| formula | space group | system | method | remark | result | measured |
|---|---|---|---|---|---|---|
| monoclinic C$_6$H$_6$F$_8$O$_6$ | #15 | under 3 GPa pressure | mTASK | - | calculated energy band gap 6.04 eV | - |
| wurtzite GaAs | P63mc | -1.5% biaxial strain in the (11-20) plane | r²SCAN | - | calculated energy band gap 0.93 eV | unstrained GaAs (F-43m): band gap = 1.42 eV (298 K, direct) |
| Lu2Si2Se7 | C2/m | - | MACE-MPA-0 (machine-learned potential) | without LO-TO splitting | highest optical phonon frequency at Γ 353 cm^-1 | - |
| tetragonal Ti$_4$MoPt$_3$ | #123 | - | r²SCAN | - | N(E) within ~0.2 eV of E$_F$ 1.001 states/eV per atom | - |
| trigonal Li$_3$YAs$_2$ | #164 | - | GW (G0W0 from HSE06) | - | calculated energy band gap 0.94 eV | - |
| tetragonal manganese aluminum | #123 | +1.5% strain applied along the [110] axis | OFR2 | doubtful: the cell isn't fully relaxed | magnetization M 1.20 μB/atom | - |
| Ti3IrNi3Si5 | R3m | - | MACE-MPA-0 (machine-learned potential) | - | ΔE$_f$ -0.46 eV atom⁻¹ | - |
| monoclinic TeAsI | #11 | (100) in-plane biaxial strain of -1.2% | HSE06+D3 | - | calculated minimum direct band gap 1.338 eV; direction-averaged hole mass m$_h$ (harmonic mean) 0.726 m_e; ΔE vs. the undeformed cell 1.637 meV/atom; average in-plane stress (tensile positive) -0.607 GPa | - |
| monoclinic C$_4$H$_5$F$_2$NO$_2$ | #14 | - | MACE-MPA-0+D3(BJ) (machine-learned potential) | doubtful: it relaxed to a cell whose proportions differ from the given one's by over 8% | mean atomic volume 9.8 Å^3/atom | volume = 9.49 Å³/atom (293 K, diffraction) |
| rhombohedral MgLaPd$_2$ | #166 | - | PET-MAD-S 1.6 (machine-learned potential) | - | arithmetic mean of the Voigt and Reuss shear moduli 25.89 GPa; Hill-averaged Young's modulus 68.13 GPa; elastic constant C$_{11}$ 102.0 GPa; elastic constant C$_{12}$ 44.84 GPa; elastic constant C$_{13}$ 42.77 GPa; elastic constant C$_{33}$ 90.73 GPa | - |
| tetragonal SrNiGa$_6$ | #123 | - | r²SCAN | - | calculated energy band gap 0.00 eV | - |
| Ni2AuAl | F-43m | on the lattice of Ni2AuSn | r²SCAN | - | ⟨d$_{NN}$⟩ 2.679 Å; ⟨d$_{NN}$⟩ (Al site, 8-fold coordination) 2.679 Å | - |
| orthorhombic TaCo | #71 | - | r²SCAN | - | compression modulus 247 GPa | - |
| monoclinic Nb$_2$Sn$_3$S$_{10}$ | #12 | sheared by +3% between the [010] and [100] axes | HSE06+D3(BJ) | doubtful: the cells may differ in a second way, such as a distortion that only some of them made, so their differences needn't come from the stated change | calculated energy band gap 0.78 eV | - |
| Mn2Ir2Co2GaSi | P-4m2 | +0.75% biaxial strain in the (001) plane | HISS | - | N(E) within ~0.2 eV of E$_F$ 0.336 states/eV per atom; spin polarisation near the Fermi level -16.57 %; largest single-site spin moment (m$_{max}$) 4.050 μB; ΔE vs. the undeformed cell 1.139 meV/atom; average in-plane stress (tensile positive) 1.714 GPa | - |
| orthorhombic FePd$_6$Ni$_2$ | #69 | - | BEEF-vdW | - | magnetization M 0.73 μB/atom | - |
| FrAgSnCl2F4 | C2 | +0.8% biaxial strain in the (001) plane | GGA-PBEsol | doubtful | direction-averaged hole mass m$_h$ (harmonic mean) 5.818 m_e | - |
| tetragonal Fe$_3$Pt$_{12}$Al | #123 | - | OFR2 | not the ground state | magnetization M 0.81 μB/atom | - |
| tetragonal Ru$_2$CoPt$_4$Ti | #123 | - | GGA-PBEsol | not the ground state | mean atomic volume 14.0 Å^3/atom | - |
| triclinic copper cadmium tin sulphide | #1 | - | r²SCAN | - | N(E) within ~0.4 eV of E$_F$ 0.252 states/eV per atom; energy per atom referenced to the I-42m atomic arrangement 85.47 meV/atom | - |
| tetragonal RbAuC$_2$ | #123 | - | HSE | - | calculated density 4.707 g/cm³; ⟨d$_{NN}$⟩ 1.935 Å; a-axis lattice constant 4.556 Å; unit-cell parameter c 5.209 Å; ⟨d$_{NN}$⟩ (Au site, 2-fold coordination) 1.987 Å | - |
| hexagonal aluminium orthophosphate | #181 | (0001) in-plane biaxial strain of -1% | r²SCAN | doubtful | direction-averaged hole mass m$_h$ (harmonic mean) 2.971 m_e | - |
| rhombohedral SrCa$_3$Pt$_2$Pd | #160 | R3m site ordering, fraction of unlike pairs = 50% | r²SCAN | - | mean atomic volume 25.0 Å^3/atom | - |
| monoclinic WCuRu$_3$ | #8 | - | r²SCAN | - | mean atomic volume 13.7 Å^3/atom | - |